Simulation summary

We ran r2SCAN on tetragonal scandium titanium silicide (Sc2TiSi) in No. 129 (remark: the magnetic order is undecided) and found that its total magnetic moment per atom is 0.14 μ_B/atom.
When monoclinic ZnSi3P2 in No. 5 is calculated with LAK, the density is 2.95 g cm⁻³ and the signed distance to the hull of all other phases (positive above) is 17 meV atom⁻¹.
When tetragonal intermetallic MgZr2Fe2 in No. 127 is calculated with r2SCAN, the density is 5.80 g cm⁻³, the signed distance to the hull of all other phases (positive above) is 149 meV atom⁻¹, the cohesive energy is 4.46 eV/atom and the electronic density of states at the Fermi level N(EF) is 0.89 per eV per atom.
We ran r2SCAN on a (110)-oriented surface of cubic manganese antimonide (MnSb2) in No. 205 and found that its γ_surf is 0.59 J/m².
When rhombohedral calcium yttrium hafnium selenide (CaY2HfSe6) in No. 166 is calculated with r2SCAN, the ΔHf is -1.93 eV/atom.
When orthorhombic zirconium titanium carbide (ZrTi2C) in No. 63 is calculated with r2SCAN, the density is 5.31 g cm⁻³, the signed distance to the hull of all other phases (positive above) is 32 meV atom⁻¹, the cohesive energy is 6.20 eV/atom and the electronic density of states at the Fermi level N(EF) is 0.46 per eV per atom.
We ran r²SCAN+rVV10 on monoclinic ZnGeSb2 in No. 14 and found that its total magnetic moment per atom is 0.00 μ_B/atom.
We ran r2SCAN on ScGaAl2O6 in Cm and found that its total magnetic moment per atom is 0.00 μ_B/atom.
When Ga2CrO5 in Cc is calculated with r²SCAN+U, the cell volume per atom is 9.8 Å³/atom.
We ran r2SCAN on the (001) surface of scheelite-type CaMoO4 in I41/a and found that its IP is 7.74 eV.
We ran r²SCAN+U on orthorhombic SrCo2GeO6 in No. 63 (spin-unpolarized) and found that its ΔHf is -1.93 eV/atom.
We ran r2SCAN on AgGeAsO6 in P312 and found that its total magnetic moment per atom is 0.00 μ_B/atom.
When HfGeAs2 in P21/m is calculated with r²SCAN+rVV10, the ΔHf is -0.54 eV/atom.
We ran r2SCAN on Li2Hf2IrPtAlSn in Cc and found that its ΔHf is -0.89 eV/atom.
We ran r²SCAN+rVV10 on MgB4O7 in Iba2 and found that its total magnetic moment per atom is 0.00 μ_B/atom.
We ran r2SCAN on hexagonal niobium manganese zinc silicide (Nb3Mn3ZnSi2) in No. 189 and found that its density is 6.98 g cm⁻³, its signed distance to the hull of all other phases (positive above) is 45 meV atom⁻¹, its cohesive energy is 4.84 eV/atom and its electronic density of states at the Fermi level N(EF) is 0.37 per eV per atom.
We ran PBEsol+DMFT at 600 K with a fixed double counting on Ni3Pd4Cu in P4mm (double counting: fixed, bands: pbesol, kelvin: 600) and found that its magnetic-ion character at the poorer band edge in DMFT, set to 0 if gapless or if a wide band determines the gap is 0.00 %.
We ran the learned potential PET-MAD, at its own relaxed structure and not DFT's on orthorhombic barium carbide (Ba2C3) in No. 71 and found that its V0 (MLIP-relaxed structure) is 23.12 Å³/atom, its formation energy ΔEf with structures relaxed and evaluated by a machine-learned interatomic potential is -0.170 eV/atom and its MLIP energy above competing phases (MLIP-relaxed structures) is -59 meV atom⁻¹.
When FeBSe3 in P-1 is calculated with r²SCAN+rVV10, the calculated minimum direct band gap is 0.65 eV.
We ran r²SCAN+rVV10 on hexagonal tungsten copper arsenide (WCu3As4) in No. 187 and found that its density is 8.65 g cm⁻³, its signed distance to the hull of all other phases (positive above) is 111 meV atom⁻¹, its cohesive energy is 4.05 eV/atom and its electronic density of states at the Fermi level N(EF) is 0.35 per eV per atom.
When Th2TaOs5B2O2 in I4/mmm is calculated with r2SCAN, the ΔHf is -1.26 eV/atom.
We ran r2SCAN on monoclinic SrLa3SbSe4 in No. 15 and found that its calculated E_gap is 0.86 eV.
When orthorhombic lithium cadmium tin germanide (Li2CdSnGe) in No. 74 is calculated with r2SCAN, the total magnetic moment per atom is 0.00 μ_B/atom.
We ran HSE06 on monoclinic ordered In0.2Al0.8N in No. 4 and found that its calculated minimum direct band gap is 4.21 eV, its density is 4.33 g cm⁻³ and its signed distance to the hull of all other phases (positive above) is 33 meV atom⁻¹. Experimentally, In0.2Al0.8N (alloy, P63mc) has a band gap of 4.44 eV (film, in the basal plane, 300 K, spectroscopic ellipsometry).